Simulation summary

At the DFT (r2SCAN) level, a neutral vacant oxygen site in perovskite RhCaO₃ shows a change in total cell magnetization due to one vacancy of -0.07 Bohr magnetons.
At the DFT (r2SCAN) level, monoclinic Ca₂ZnP₂O₈ (space group C2/m, monoclinic) shows a heat of formation of -2.76 eV/atom.
According to r2SCAN+rVV10, monoclinic LaSb₃Se₆ (space group P2₁/m, monoclinic) has a calculated band gap of 0.87 eV.
At the DFT (r2SCAN) level, tetragonal Mn₄ZrCaSi₄ (space group P4/mmm, tetragonal) shows an energy cost of the most favourable interchange of two atoms of different species of 0.55 eV.
At the r2SCAN+rVV10 level, Pb3O2Br2 (space group C2/m) shows a volumetric mass density of 7.67 g/cm³, an energy relative to the most stable decomposition products of 74 meV atom⁻¹ and an E_coh per atom of 3.75 eV/atom.
According to hybrid DFT (HSE06), monoclinic ZnP₂ (space group C2/c, monoclinic) has a calculated min. direct gap of 1.35 eV. Experimentally, ZnP2 (P41212) has a smallest direct gap of 2.46 eV (optical spectra).
According to r2SCAN+rVV10, tetragonal LiKO (space group I4/mmm, tetragonal) has a heat of formation of -1.50 eV/atom.
According to r2SCAN+rVV10, tetragonal AuCeSb₂ (space group P4/nmm, tetragonal) (remark: the magnetic order is undecided) has a net magnetic moment μ of 0.20 μ_B/atom. In the lab, AuCeSb2 (P4/nmm) shows a saturation moment per atom of 0.4125 μB (single crystal, in a saturating field, along c, 1.5 K, vibrating sample magnetometry up to 30 T).
At the DFT (r2SCAN) level, monoclinic Hg₂SrO₂Cl₂ (space group P2₁/c, monoclinic) shows a cell volume per atom of 20.6 Å3/atom.
According to DFT (r2SCAN), hexagonal Pt₅La(213̄0) (space group P6/mmm, hexagonal) has a vacuum work function of 4.09 eV.
At the DFT (PBEsol) level, tetragonal Co₅TiSc₂B₂ (space group P4/mbm, tetragonal) shows a weighted surface energy γ̄ (Wulff shape) of 2.79 J m⁻², an equilibrium morphology flatness of 1.084, an equilibrium crystal shape (ECS) elongation of 1, an equilibrium crystal shape (ECS) sphericity Ψ of 0.97 and a nanoparticle formation energy (size 5 nm) of -0.367 eV/atom.
According to r2SCAN+rVV10, GaGeTe (space group R-3m) has a volumetric mass density of 5.38 g/cm³, an energy relative to the most stable decomposition products of -3 meV atom⁻¹ and an E_coh per atom of 3.47 eV/atom. In the lab, it shows a density of 5.3 g/cm³ (rhombohedral, directly measured, below X-ray density).
According to DFT (r2SCAN), orthorhombic CdCu₂SiSe₃S (space group Pmn2₁, orthorhombic) has a rigidity modulus of 27 GPa and an elastic modulus of 72 GPa.
At the r2SCAN+rVV10 level, orthorhombic TiK₂O₃ (space group Pnma, orthorhombic) shows a calculated min. direct gap of 4.09 eV.
At the DFT (r2SCAN) level, a neutral vacant strontium site in trigonal In₆PdSr₂ (space group P3̄m1, trigonal) shows a change in total cell magnetization due to one vacancy of 0.00 Bohr magnetons.
At the r2SCAN+rVV10 level, RbK3(SeO3)2 (space group P-3) shows a heat of formation of -1.64 eV/atom.
At the DFT (r2SCAN) level, the (112) surface of Fe3Co (space group P4/mmm) shows a surface energy γ of 2.78 J m⁻².
According to the study of doping limits (r2SCAN, against HSE06's band edges), cubic Ga₂Zr₆O (space group Fm3̄m, cubic) has an n-type pinning energy below the CBM of -0.57 eV and a lowest Fermi level attainable by p-type doping, referenced to the VBM of 0.00 eV.
At the HSEsol level, orthorhombic ZnLaCsTe₃ (space group Cmcm, orthorhombic) shows a cell volume per atom of 38.1 Å3/atom. Experiment gives it a volume of 37.97 Å³/atom (153 K, diffraction).
At the DFT (r2SCAN) level, a neutral vacant boron site in monoclinic Ba₇B₄S₁₃ (space group C2/c, monoclinic) (B-rich regime) shows a formation energy of 3.04 eV.
According to DFT (r2SCAN), monoclinic ScSe₂ (space group C2/m, monoclinic) has an equilibrium crystal shape (ECS) elongation of 1.25, an equilibrium morphology flatness of 1.67, a relative area of the most exposed facet family in the Wulff construction of 47 %, a weighted surface energy γ̄ (Wulff shape) of 0.337 J m⁻², a nanoparticle formation energy (size 5 nm) of -1.470 eV/atom and an equilibrium crystal shape (ECS) sphericity Ψ of 0.80.
According to DFT (r2SCAN), HfPd2 (space group I4/mmm) has a cell volume per atom of 16.8 Å3/atom.
According to DFT (r2SCAN), orthorhombic FeLi₂I₄ (space group Pnma, orthorhombic) has a net magnetic moment μ of 0.00 μ_B/atom.
At the DFT (PBEsol) level, the (10-10) surface of Zr5NiSn3 (space group P63/mcm) (no spin) shows a vacuum work function of 4.35 eV.
According to DFT (r2SCAN), Ca2Pd4Ge3 (space group Cmcm) has a rigidity modulus of 20 GPa and an elastic modulus of 55 GPa.
According to r2SCAN+rVV10, Ag8Cd4TiSi3Te8Se8 (space group C2) has a bulk modulus K of 45 GPa.
At the hybrid DFT (HSE06) level, cubic V₂SiO₄ (space group Fd3̄m, cubic) shows a calculated min. direct gap of 3.08 eV.
According to DFT (r2SCAN), an isolated Nb solute atom in hcp Hf has a Hf-site substitutional solution enthalpy of Nb of 0.59 eV, a solution energy of Nb on the Hf site at saturation of 0.59 eV and a Nb_Hf defect relaxation volume ΔV_rel of -4.1 Å³.
According to r2SCAN+rVV10, Sc2MoO6 (space group P42/mnm) has a cell volume per atom of 11.6 Å3/atom.
According to DFT (r2SCAN), orthorhombic Ga₂NiEr (space group Cmcm, orthorhombic) has a cell volume per atom of 16.6 Å3/atom.
At the DFT (r2SCAN) level, tetragonal Y₂CaS₂F₄ (space group I4/mmm, tetragonal) shows a net magnetic moment μ of 0.00 μ_B/atom.
According to DFT (r2SCAN), hexagonal Fe₃ZrGe₂(0001) (space group P6₃/mmc, hexagonal) has a surface energy γ of 1.81 J m⁻².